Computed values

Calculations on Na3NpSb2Te6 [C2/m] with r²SCAN+rVV10 yield a maximum spin moment within an atomic sphere of 3.84 μB.

Calculations on Y5Ru2O12 [C2/m] with r2SCAN yield a maximum spin moment within an atomic sphere of 1.34 μB.

With r2SCAN, we obtain for AuTi5Zn4 [Pmmm] a maximum spin moment within an atomic sphere of 0.78 μB.

Measurements on MnN (theta-MnN, tetragonally distorted NaCl type, I4/mmm) find an ordered moment of 3.3 μB (for Mn, 300 K, neutron powder diffraction). With r2SCAN, we obtain for manganese mononitride [P6_3/mmc] a maximum spin moment within an atomic sphere of 3.20 μB.

With r2SCAN, we obtain for C12Fe8La20Te7 [Fm-3m] a maximum spin moment within an atomic sphere of 2.27 μB and an energy by which the best altermagnetic configuration is favored over the best non-altermagnetic one of -15 meV per magnetic atom.

Calculations on monoclinic titanium monoxide with r²SCAN+U yield a maximum spin moment within an atomic sphere of 0.74 μB.

With r2SCAN, we obtain for CuFS [P-1] a maximum spin moment within an atomic sphere of 0.44 μB.